We ran RPBE on PbCdPCl (P3m1) and found that its mean density of states in a window of roughly ±0.2 eV centred on E_F is 0.260 states/eV per atom.
When Au2PbPSb (Amm2) is calculated with r2SCAN, the mean density of states in a window of roughly ±0.2 eV centred on E_F is 0.349 states/eV per atom.
We ran LDA on Rh2BaGe2 (I4/mmm) and found that its mean density of states in a window of roughly ±0.2 eV centred on E_F is 0.291 states/eV per atom.
We ran PBEsol on Ru3NbTa2 (P4/mmm) (+1.5% shear strain between [100] and [001]) and found that its mean density of states in a window of roughly ±0.2 eV centred on E_F is 0.759 states/eV per atom, its total energy per atom referenced to zero strain is 0.892 meV/atom and its shearing stress is 1.197 GPa.
When PbSiBi2 (R3m) is calculated with SCAN, the mean density of states in a window of roughly ±0.2 eV centred on E_F is 0.405 states/eV per atom.
When In3AlN2P2 (P3m1) is calculated with r2SCAN, the mean density of states in a window of roughly ±0.2 eV centred on E_F is 0.069 states/eV per atom.
When K (Im-3m) is measured, the shear modulus is 1.3 GPa (bcc), the Young's modulus is 3.53 GPa (bcc, 90 K), the C11 is 3.7 GPa (300 K) and the C12 is 3.1 GPa (cubic, single crystal, 298 K, adiabatic). When bcc K is calculated with PBEsol, the mean density of states in a window of roughly ±0.2 eV centred on E_F is 0.734 states/eV per atom, the average v_F is 8.373 10⁵ m/s, the Voigt–Reuss–Hill shear modulus is 1.31 GPa, the VRH Young's modulus is 3.52 GPa, the elastic stiffness constant C11 is 4.21 GPa and the elastic stiffness constant C12 is 3.50 GPa.
When Sn2Ag3Cu3 (P4mm) is calculated with PBE, the mean density of states in a window of roughly ±0.2 eV centred on E_F is 0.298 states/eV per atom.